Calculated properties

Ti2W3 [R-3m, No. 166], +3% biaxial strain in the (0001) plane | EAM (force field) | total energy per atom referenced to zero strain 36.62 meV atom⁻¹ | average in-plane stress (tensile positive) 11.38 GPa
Al4Ge3P4Si [Cm, No. 8], +1% biaxial strain in the (001) plane | r²SCAN (remark: doubtful) | static dielectric constant κ 11.2
BaSrMo2O8 [I-4m2] | r²SCAN | heat of formation -2.72 eV atom⁻¹
CN5Ta5Ti [P3m1, No. 156] | r²SCAN | phonon-limited basal-plane resistivity at 300 K 23.27 μΩ·cm | phonon contribution to the c-axis resistivity at 300 K 212.9 μΩ·cm | total EPC strength λ 0.469 | average distance an electron travels between collisions at 300 K 6.304 nm
Au2Se [P-3m1, No. 164] | HSE03 | lowest zone-centre optic mode frequency (negative when imaginary) 79.45 cm⁻¹
FeNiZr4 [I422, No. 97] | BLYP | N(E) within ~0.4 eV of EF 1.147 states/eV per atom
Ca2S4Th [Cmmm, No. 65], -4.5% uniaxial strain along [001] | PET-MAD-S 1.6 (machine-learned potential) | volume 27.0 Å^3/atom
Ti3InN [Cmmm] | HSE06 | computed energy band gap 0.00 eV
InAl4P5 [R3m] | HSE06 | computed lowest direct band-gap energy E_dir 2.839 eV
O4PtTi [I4_1md, No. 109] | SG4 | me* 0.94 m_e
AsGaInN [Pmn2_1, No. 31], -3% biaxial strain in the (001) plane | PET-OMat-S (machine-learned potential) | lowest zone-centre optic mode frequency (negative when imaginary) 62.37 cm⁻¹
CuInPd2 [Fm-3m, No. 225] | WC | N(E) within ~0.2 eV of EF 0.410 states/eV per atom | Fermi velocity averaged over the Fermi surface 7.991 10⁵ m/s
Ge3PdPt5 [Amm2, No. 38] | PBEsol (remark: doubtful: the cell and its end members may not have kept one structure) | energy relative to the composition-weighted average of Pt2Ge and Pd2Ge in their P-62m forms -15.32 meV atom⁻¹
O6Sb2SnSr [R3, No. 146] | r²SCAN (remark: doubtful) | B0 61 GPa
BaMgO8S2 [R-3, No. 148] | r²SCAN+D3(BJ)-ATM (remark: doubtful: it includes the strain energy of another functional's geometry) | heat of formation -2.34 eV atom⁻¹
AlCsF6Sn [P1, No. 1] | SG4 (remark: doubtful: it includes the strain energy of another functional's geometry) | heat of formation -2.91 eV atom⁻¹
BCaKN2 [I-4m2, No. 119] | N12 (remark: doubtful: the cell is unstable against strain in DFT) | stiffness matrix element C11 52.90 GPa | stiffness matrix element C12 66.16 GPa | stiffness matrix element C13 34.74 GPa | stiffness matrix element C33 57.41 GPa | stiffness matrix element C44 0.11 GPa
PtRu5 [P-6m2, No. 187] | OFR2 | heat of formation 0.01 eV atom⁻¹
BeBi4PbSnZn [I-4, No. 82] | PET-OMat-S (machine-learned potential) | B0 35 GPa
Ba3Lu2O7 [I4/mmm, No. 139], at 3 GPa | r²SCAN+SOC | volume 16.2 Å^3/atom
CsF6Nb [R-3m, No. 166] | r²SCAN | D_calc 3.686 g/cm3 | average nearest-neighbour interatomic distance 2.076 angstrom | lattice constant a 5.758 angstrom | unit cell dimension c 15.99 angstrom | mean radius of the first coordination shell around the fluorine site 1.904 angstrom
AlPS4 [I222, No. 23] | PET-OMat-S+D3(BJ) (machine-learned potential) | volume 23.6 Å^3/atom [observed: AlPS4 (P222): volume 23.99 Å³/atom (diffraction)]
AlBe2CuTe4 [I-42m, No. 121], at 3 GPa | r²SCAN | lattice constant a 5.745 angstrom | unit cell dimension c 11.57 angstrom | D_calc 5.384 g/cm3 | average nearest-neighbour interatomic distance 2.466 angstrom | shortest center-to-vertex distance in the Te coordination polyhedron 2.437 angstrom | longest Te–neighbour distance in the first coordination sphere 2.586 angstrom
GaIn3SSeTe2 [Cm, No. 8] | r²SCAN+rVV10 (remark: doubtful: it includes the strain energy of another functional's geometry) | energy relative to the composition-weighted average of In3GaTe2Se2 and In3GaTe2S2 in their Cm forms -2.280 meV atom⁻¹
AlZn3 [R-3m, No. 166] | PBEsol (remark: doubtful: the cells may differ in a second way, such as a distortion that only some of them made, so their differences needn't come from the stated change) | lowest zone-centre optic mode frequency (negative when imaginary) 107.2 cm⁻¹
B5P3Sb2 [R3m, No. 160], +3% biaxial strain in the (0001) plane | SevenNet-0+D3(BJ) (machine-learned potential) (remark: without LO-TO splitting) | highest Γ-point phonon frequency 711 cm⁻¹
A15 GeV3 | PBEsol | volume 13.0 Å^3/atom [observed: volume 13.55 Å³/atom (diffraction)]
Ca2Se3 [I4_1md, No. 109] | r²SCAN (remark: without LO-TO splitting) | highest Γ-point phonon frequency 260 cm⁻¹
Ga3AlAs2Sb2 [Cmm2] | WC (remark: doubtful: it includes the strain energy of another functional's geometry) | heat of formation -0.22 eV atom⁻¹
Ba2F2Te2Zn [P-4m2, No. 115] | HISS | computed lowest direct band-gap energy E_dir 2.702 eV
antiperovskite HLi3S | SCAN+rVV10 | volume 10.7 Å^3/atom
GeHf [Cmcm, No. 63] | MACE-MPA-0 (machine-learned potential) (remark: without LO-TO splitting) | highest Γ-point phonon frequency 208 cm⁻¹